PBEsol predicts that triclinic InSb2Se (P-1) has a volume of 31 Å³/atom.
HSE06 predicts that monoclinic Ag2ZnSiSeTe3 (Cm) has a volume of 29 Å³/atom.
PBEsol gives ZrSnSe2S2 (P-4) (+2.4% biaxial strain in the (110) plane) a volume of 30 Å³/atom.
PET-OMat-S (machine-learned potential) predicts that orthorhombic WMoIrCu (Pmm2) (ε_[010] = +1%, uniaxial) has a volume of 15 Å³/atom.
PET-MAD-S 1.6 (machine-learned potential) gives In4Al3P5Bi2 (R3m) a volume of 22 Å³/atom.
PBEsol predicts that rhombohedral CoZrO3 (R-3) has a volume of 11 Å³/atom.
PET-OMat-S+D3(BJ) (machine-learned potential) gives orthorhombic Hg4SSeTe2 (Ama2) a volume of 31 Å³/atom.
LDA predicts that tetragonal ZrTlAl2 (P4/mmm) has a volume of 19 Å³/atom.
As measured, C3H12GaN (R3m) at ambient pressure has a volume of 9.78 Å³/atom (150 K, diffraction). rVV10 predicts that rhombohedral C3H12GaN (R3m) (8 GPa) has a volume of 7 Å³/atom.
mBEEF gives tetragonal SrAl2SnO6 (P4/mmm) a volume of 10 Å³/atom.
PBEsol gives CoNi3Cu2 (P3m1) (+1.2% uniaxial strain along [11-20]) a volume of 11 Å³/atom.
vdW-DF-C09 predicts that HfMgTi2Sb2 (I4mm) has a volume of 21 Å³/atom.
PET-MAD-S 1.6 (machine-learned potential) predicts that trigonal Sn4Si7C (P3m1) has a volume of 23 Å³/atom.
MACE-MPA-0 (machine-learned potential) gives rhombohedral CdHg3MgSe5 (R3m) (1.5 GPa) a volume of 29 Å³/atom.
r²SCAN gives Ga4AlBP4Sb2 (Cm) a volume of 21 Å³/atom.
r²SCAN gives rhombohedral Al6GaP4As3 (R3m) (under biaxial strain of -1.6% in the (0001) plane) a volume of 21 Å³/atom.
rVV10 gives triclinic CH8N4O4S (P-1) (1.5 GPa) a volume of 8 Å³/atom.
PET-MAD-S 1.6 (machine-learned potential) predicts that TlSbF6 (R-3m) (started as R-3m) has a volume of 17 Å³/atom.
SevenNet-0 (machine-learned potential) predicts that tetragonal Hf4NiAs (P4/mcc) has a volume of 19 Å³/atom.
r²SCAN gives trigonal Hf6PtSn (P-3) a volume of 20 Å³/atom.
As measured, WC (P-6m2) has a volume of 10.38 Å³/atom (diffraction). PBEsol gives tetragonal WC (tungsten monocarbide) (I41/amd) a volume of 11 Å³/atom.
OFR2 gives tetragonal NbW7 (P4/mmm) a volume of 16 Å³/atom.
PET-OMat-S (machine-learned potential) gives orthorhombic RuIrCu2Al2 (Fmm2) a volume of 14 Å³/atom.
HSE06 predicts that tetragonal SrLa2Te2F4 (I4/mmm) (ε_[001] = +1%, uniaxial) has a volume of 21 Å³/atom.
MACE-MPA-0+D3(BJ) (machine-learned potential) gives monoclinic Ga2Al4P3As3 (Pm) a volume of 21 Å³/atom.
MACE-MPA-0 (machine-learned potential) gives hexagonal Ti5Mo (P6/mmm) a volume of 17 Å³/atom.
revTPSS gives tetragonal Nb3MoRu2 (P4/mmm) a volume of 16 Å³/atom.
optB88-vdW predicts that tetragonal BaAl2ZrO6 (P4/mmm) has a volume of 11 Å³/atom.
PBEsol predicts that SrScIr2Ga2 (P-3m1) has a volume of 20 Å³/atom.
r²SCAN gives tetragonal Pb2B2SiO7 (P-421m) a volume of 12 Å³/atom.
CHGNet 0.3.0 (machine-learned potential) predicts that tetragonal CuMoFe2Pt4 (P4/mmm) (under biaxial strain of +0.75% in the (001) plane) has a volume of 14 Å³/atom.
PBEsol gives cubic ScCu2Zn (Pm-3m) a volume of 14 Å³/atom.